- Mo2B2O9 in Pm: r²SCAN ΔH_f -2.22 eV per atom
- LiAg2F6 in P3: r²SCAN shear modulus G 15 GPa, E 42 GPa
- AgSbS2 in C2/c: HSE calculated smallest direct gap 1.14 eV; vs experiment: AgSbS2 (miargyrite, monoclinic, Cc): band gap 1.72 eV (powder, diffuse reflectance spectroscopy)
- CaO4Se in C2/c: r²SCAN shear modulus G 75 GPa, E 185 GPa
- Fe3O12Si4 in P-1: r²SCAN+U calculated energy band gap 1.37 eV
- Ge6MnRu3 in Pcc2, double counting: fixed, bands: r2scan, kelvin: 600: r²SCAN+DMFT at 600 K with a fixed double counting, paramagnetic PM-state E_gap (DMFT) 0.0 eV, largest dynamically screened local magnetic moment along a single axis in the paramagnetic phase (DMFT) 1.26 Bohr magnetons, largest equal-time local moment ⟨m_z²⟩^(1/2) from dynamical mean-field theory (DMFT) 2.24 Bohr magnetons
- CaGaSb2 in C2/m: r²SCAN average volume per atom 29.6 A^3/atom
- Ru3Si in P21/m: r²SCAN (remark: the magnetic order is undecided) maximum atomic magnetic moment μ_max 0.35 Bohr magnetons, magnetization 0.01 T, absolute spin polarisation at the Fermi level 4 %, min(E_non-FM) − E_FM 0.0 meV per magnetic atom
- N4TiV3 in Cmmm, no spin: r²SCAN shear modulus G 184 GPa, E 464 GPa
- PtSnS2 in Pc: r²SCAN+rVV10 average volume per atom 21.2 A^3/atom
- Cr2Ga2NaO4 in P-3m1: r²SCAN+U average volume per atom 11.8 A^3/atom
- Ge4La2Mn3Zn in P-4m2: r²SCAN average volume per atom 19.7 A^3/atom
- Li6MnN4 in P-43m: r²SCAN shear modulus G 44 GPa, E 110 GPa
- Ni4S2Sc (201) surface in P42/mnm, no spin: r²SCAN vacuum work function 4.26 eV
- Ag2RhSe5Si in P-1: r²SCAN+rVV10 (remark: the magnetic order is undecided) maximum atomic magnetic moment μ_max 0.15 Bohr magnetons, magnetization 0.00 T, absolute spin polarisation at the Fermi level 57 %, min(E_non-FM) − E_FM 2 meV per magnetic atom
- O7Y2Zr2 (10-1) surface in Cm: r²SCAN surface energy σ 1.01 J m⁻²